DFT results

formula; symmetry; case; theory; volume [Å3/atom]; measured
Li2O; P42/mnm; +0.75% uniaxial strain along [100]; PBEsol+D3(BJ); 9.0; unstrained Li2O (Fm-3m): volume 8.22 Å³/atom (diffraction)
hexagonal WH; P6_3/mmc, No. 194; -; MACE-MPA-0 (machine-learned potential); 8.9; -